DFT results

formula  symmetry  case  method  average volume per atom [A^3/atom]  experiment
cubic ordered Mg0.25Zn0.75O  P-43m, no. 215  external pressure of 6 GPa  rigid-ion Morse (force field)  11.3  -
trigonal TiW2CN2  P3m1, no. 156  -  BEEF-vdW  10.3  -
orthorhombic Sr2BeAs2  Cmc2_1, no. 36  -  r2SCAN  26.7  -
tetragonal hafnium(IV) silicate  P-42_1m, no. 113  -  revTPSS  10.1  HfSiO4 (I41/amd): volume 10.73 Å³/atom (diffraction)
tetragonal HfTiNbSn  P4mm, no. 99  -  r2SCAN  19.5  -
MoSSe  Cm  +0.75% biaxial strain in the (100) plane  r²SCAN+D3(BJ)  19.4  -
hexagonal BaNi3Ga2  P6/mmm, no. 191  -  PBEsol  16.1  -
TiNb2CN2  Cm  -  PBEsol  10.5  -
Ba2CoGa  R3m  -0.5% uniaxial strain along [11-20]  r²SCAN+rVV10  34.5  -
monoclinic molybdenum diphosphide  C2/m, no. 12  -  r2SCAN  14.6  -
trigonal Sr3Mg2Cu2As4  P-3m1, no. 164  -  PBE0  23.5  -
rhombohedral calcium metastannate  R-3, no. 148  -  HSEsol+SOC  13.0  volume 13.29 Å³/atom (diffraction)
rhombohedral Cd3Zn4S7  R3m, no. 160  -  HSE06  22.2  -
monoclinic PbSn2ZnSe2S2  Cm, no. 8  -  PBEsol0+SOC  25.9  -
Pb5STe4  R3m  -  r2SCAN  43.3  -
tetragonal Lu2SbTe  P4/mmm, no. 123  -  PET-OMAD-S (machine-learned potential)  27.5  -
orthorhombic lanthanum orthotantalate  -  -3% isotropic strain within the (100) plane  PET-MAD-S 1.6 (machine-learned potential)  13.0  unstrained LaTaO4 (Cmc21): volume 13.63 Å³/atom (diffraction)
monoclinic Os2S5  C2/m, no. 12  -  r2SCAN  20.4  -
cubic ScCo2Hf  Fm-3m, no. 225  -  HSE06  16.3  -
cubic MnAu2Ga  Fm-3m, no. 225  -  PET-OMat-S (machine-learned potential)  16.6  -
tetragonal cuprous tetrachloroaluminate  I-4, no. 82  -  PET-OMAD-S (machine-learned potential)  24.6  CuAlCl4 (Pna21): volume 25.06 Å³/atom (293 K, diffraction)
rhombohedral In3B4P4As3  R3m, no. 160  -  PET-OMat-S (machine-learned potential)  17.9  -
monoclinic Ba2CaMgZn2Se6  C2/m, no. 12  -  PBEsol  25.4  -
orthorhombic zinc germanium dinitride  Pna2_1, no. 33  +0.75% isotropic strain within the (001) plane  SOGGA11  11.4  unstrained ZnGeN2 (Pna21): volume 11.40 Å³/atom (diffraction)